Simulation summary

When Mg2Zr3Cu [P4/mmm] is calculated with GGA-PBEsol, the formation energy is 0.0 eV/atom.
When tetragonal MgCd2Be2Te5 [I-4m2] is calculated with r²SCAN, the volume is 30 Å³/atom.
We ran BEEF-vdW on trigonal ordered In0.5Ga0.5Se [P3m1] and found that its calculated smallest direct gap is 0.537 eV.
When cubic Sr2LuPO6 [Fm-3m] is calculated with r2SCAN+D3(BJ)-ATM, the calculated smallest direct gap is 5.608 eV.
When AlSiCN [P3m1] (at 2 GPa) is calculated with HSE, the calculated band gap is 4.5 eV.
We ran revTPSS on rhombohedral MgSiN2 [R-3m] and found that its volume is 13 Å³/atom.
When 2H-SiC (+0.8% equibiaxial strain in (11-20)) is calculated with GGA-PBEsol, the volume is 10 Å³/atom. Experimentally, unstrained SiC (P63mc) has a volume of 10.34 Å³/atom (diffraction).
We ran HSEsol+SOC on half-Heusler ScRhTe and found that its calculated band gap is 0.9 eV.
When T′-La2CuO4 (+2% equibiaxial strain in (110)) is calculated with PET-MAD-S 1.6 (machine-learned potential) (remark: without LO-TO splitting), the highest zone-center phonon frequency is 472 cm-1. When unstrained La2CuO4 (Cmce) is measured, the highest zone-centre phonon is 684 cm⁻¹ (10 K, infrared reflectance with Kramers-Kronig analysis).
We ran GGA-PBEsol on triclinic NaS [P-1] and found that its volume is 24 Å³/atom. In experiments on NaS (R-3m), the volume is 26.23 Å³/atom (diffraction).
We ran HSE on BaSi2 [P6/mmm] and found that its density of states within about 0.2 eV of the Fermi level is 0.500 states/eV per atom and its mean Fermi velocity is 6.933 10⁵ m/s.
When orthorhombic InSbS3 [Cmc2_1] (under uniaxial strain of +2.4% in the [010] direction) is calculated with r2SCAN+D3(BJ), the calculated band gap is 0.9 eV.
We ran rev-vdW-DF2 on orthorhombic CaPdRuSi2 [F222] and found that its volume is 17 Å³/atom.
When CrB-type HfAl is calculated with PET-OMat-S (machine-learned potential), the formation energy is -0.4 eV/atom. When HfAl (Cmcm) is measured, the formation enthalpy is -79.79 kJ/mol, or -0.4135 eV/atom (direct synthesis calorimetry).
We ran HSE on rhombohedral La2Rh3Al [R-3m] and found that its density of states within about 0.2 eV of the Fermi level is 0.281 states/eV per atom.
When rhombohedral Cs3Rb2AgSb2 [R-3m] is calculated with evGW@r2SCAN, the calculated band gap is 2.2 eV.
We ran PET-OMat-S (machine-learned potential) on rhombohedral ordered SnS0.4Se0.4Te0.2 [R3m] (remark: without LO-TO splitting) and found that its highest zone-center phonon frequency is 210 cm-1.
When cubic Li3VTe4 [P-43m] is calculated with HSE (remark: doubtful: two programs disagree under PBEsol), the lattice constant a is 6.605 Å.
We ran PET-OMAD-S (machine-learned potential) on cubic Hf3ZrC [Pm-3m] and found that its longitudinal speed of sound in a polycrystal is 4.406 km/s, its transverse speed of sound in a polycrystal is 2.420 km/s and its elastic Debye temperature is 303.6 K.
When hexagonal Zr2N2Se [P6_3/mmc] is calculated with HSE (remark: without LO-TO splitting), the highest zone-center phonon frequency is 667 cm-1.
When tetragonal KRbRuS2Cl4 [I-4m2] is calculated with SCAN+rVV10, the formation energy is -1.1 eV/atom.
We ran optB88-vdW on trigonal CaInSiH [P3m1] (remark: without LO-TO splitting) and found that its highest zone-center phonon frequency is 1092 cm-1.
We ran r²SCAN on MgPdCuGa [F-43m] and found that its volume is 14 Å³/atom.
When cubic ZrO2 [Fm-3m] is calculated with RPA@r2SCAN, the formation energy is -3.7 eV/atom. Experiment gives ZrO2 (phase not stated) a formation enthalpy of -1101.3 kJ/mol (298 K).